Formula, Space group, Case, Method, Remark, Result, experiment
In₄TeS₃, "Fmm2, no. 42", -, DFT-HSE06, doubtful: the cell and its end members may not have kept one structure, ΔE_mix vs. I4/mcm InTe and I4/mcm InS 22.64 meV atom⁻¹, -
Na3ScF6, P21/c, "(001) surface, 4.1 Å film", DFT-PBEsol, -, electron affinity (EA) 1.24 eV, -
La₆OsI₁₀, "P-1, no. 2", "neutral native Os interstitial, 34 atoms per supercell", DFT-PBEsol, -, net spin magnetization integrated over the cell 0.085 μB; largest on-site spin moment 0.053 μB, -
α-MoO3, Pnma, "Zr substituting for Mo, 25% Zr", DFT-HSE06, -, theoretical widest band gap in the vicinity of the Fermi level 1.911 eV; theoretical E_LUMO − E_HOMO 1.911 eV, "undoped MoO3 (orthorhombic layered, Pnma): band gap = 3.0 eV"
RuCo₂Cu, "I-4m2, no. 119", "(100) surface, 7.0 Å thick film", DFT-r2SCAN, -, nearest-neighbor distance averaged over all atoms 2.514 angstrom; z_max − z_min of the slab's atomic positions 5.482 angstrom; closest atom–atom distance 2.481 angstrom, -
RbKCaH₄, "I4mm, no. 107", "(100) surface, 6.6 Å thick film", DFT-PBEsol, -, ionization energy 3.83 eV, -
Ba₄MgAg₂, "P6₃/mmc, no. 194", -, BLYP, -, density of electronic states g(E) within roughly 0.4 eV on either side of the Fermi level 0.917 states/eV per atom, -
BaYPd₂Ga₂, "P-3m1, no. 164", -, SCAN+rVV10, -, density of electronic states g(E) within roughly 0.2 eV on either side of the Fermi level 0.711 states/eV per atom, -
Ti₂NbVO₈, "Immm, no. 71", "Zr at the Ti position, 1 out of 8", DFT-HSE06, doubtful, theoretical widest band gap in the vicinity of the Fermi level 2.142 eV, -
Be4SiGe3P2Sb2As4, P1, -, DFT-HSE06, doubtful: it includes the strain energy of another functional's geometry, ΔE_mix vs. P1 Be₂Ge₂PSbAs₂ and P1 Be₂Si₂PSbAs₂ 0.464 meV atom⁻¹, -
Sr₃Cu₂AgZn₃, "P-62c, no. 190", -, DFT-r2SCAN, -, E_form -0.10 eV per atom, -
Rb₂ZnGeSe₄, "I-42m, no. 121", "S at the Se position, 1 out of 16", DFT-r2SCAN, -, theoretical widest band gap in the vicinity of the Fermi level 2.148 eV; theoretical E_LUMO − E_HOMO 2.148 eV, -
Fe4CoGa, P4/mmm, "(110) surface, 8.1 Å film", DFT-HSE06, doubtful: it includes the strain energy of another functional's geometry, surface energy γ 1.78 J m-2, -
RbCrC2O6, R-3, "neutral C interstitial, 40-atom cell", DFT-PBEsol, -, net spin magnetization integrated over the cell 12 μB; largest on-site spin moment 2.508 μB, -
Cu5Sn, Cmmm, "(100) surface, 5.7 Å film", r2SCAN+SOC, doubtful: it includes the strain energy of another functional's geometry, surface energy γ 1.31 J m-2, -
Hf₃S₅Te, "P3m1, no. 156", "I at the S position (site 3 of 5), 1 out of 20", DFT (LDA), doubtful: it includes the strain energy of another functional's geometry, substitution energy 0.65 eV, -
AuSn, "Pnma, no. 62", "(110) surface, 9.9 Å thick film", DFT-r2SCAN, doubtful, density of electronic states g(E) within roughly 0.2 eV on either side of the Fermi level 0.385 states/eV per atom, -
Ga2AlAsSe3, Cm, "(010) surface, 5.8 Å film", MGGAC, doubtful: the cell's symmetry or starting geometry may have kept it from a lower structure, electron affinity (EA) 4.43 eV, -
Nb2AlC MAX phase, P63/mmc, "Fe substituting for Al, 25% Fe", revTPSS, -, density of electronic states g(E) within roughly 0.4 eV on either side of the Fermi level 0.446 states/eV per atom; spin polarization around the Fermi energy -7.40 %; net spin magnetization integrated over the cell 1.562 μB; largest on-site spin moment 2.070 μB, -
Fe6CoPtNi4, Cm, -, WC, -, density of electronic states g(E) within roughly 0.4 eV on either side of the Fermi level 0.876 states/eV per atom; spin polarization around the Fermi energy -49.87 %; largest on-site spin moment 2.778 μB, -
D022 VAl3, I4/mmm, "(100) surface, 3.7 Å film", PET-OMat-S (machine-learned potential), -, surface energy γ 1.78 J m-2, -
Zr₅Pb₃Sb, "P6₃/mcm, no. 193", "neutral Zr antisite on the Pb site, 36-atom cell, chemical potentials of the pure elements", DFT-HSE06, doubtful: it includes the strain energy of another functional's geometry, formation energy 1.88 eV, -
TiTaRuCo, "Pmmm, no. 47", "Mn at the Co position, 1 out of 8", DFT-r2SCAN, -, density of electronic states g(E) within roughly 0.4 eV on either side of the Fermi level 0.474 states/eV per atom; spin polarization around the Fermi energy 44.99 %; net spin magnetization integrated over the cell 12.17 μB; largest on-site spin moment 1.629 μB, -
NiVO4, C2/m, "(001) surface, 6.0 Å film", DFT-r2SCAN, -, surface energy γ 0.44 J m-2, -
CdZnSn2Sb4, Ama2, -, DFT-HSE06, -, density of electronic states g(E) within roughly 0.4 eV on either side of the Fermi level 0.085 states/eV per atom, -
Ra2PdO3, Immm, -, PET-MAD-S 1.6 (machine-learned potential), -, modulus of rigidity (Hill average) 39.49 GPa; Hill-averaged Young's modulus 102.4 GPa; Poisson's ratio (Hill) 0.297; polycrystalline longitudinal sound velocity 3.894 km/s; polycrystalline transverse sound velocity 2.094 km/s; θD from elastic constants 262.5 K, -
SrCa₂WN₄, "Pmn2₁, no. 31", "Ba at the Sr position, 1 out of 4", r2SCAN+D3(BJ), -, theoretical widest band gap in the vicinity of the Fermi level 3.074 eV; theoretical E_LUMO − E_HOMO 3.074 eV, -
Ba₂NiGe, "R3m, no. 160", "neutral Ge monovacancy, 28 atoms per supercell", DFT-HSE06, -, density of electronic states g(E) within roughly 0.4 eV on either side of the Fermi level 0.610 states/eV per atom, -
Mg₂ZrTi, -, "(110) thin film, ~8 Å thick, outermost Mg replaced by Ag", DFT (LDA), -, net spin moment 0.00 μB per atom, -
Ir₂ZnGa, "P4/mmm, no. 123", "(110) surface, 12.7 Å thick film", TM, -, WF 5.10 eV, -
Hf₂Ti₆C₅, "Cm, no. 8", "neutral Ti monovacancy (site 3 of 4), 26 atoms per supercell", DFT-r2SCAN, -, mean outward relaxation of the nearest neighbours around the defect 0.109 angstrom; maximum change in position of a host atom 0.147 angstrom, -
Y₃Cu₄Zn₂, "C2/m, no. 12", "(110) surface, 15.5 Å thick film", DFT-PBEsol, -, WF 3.62 eV, -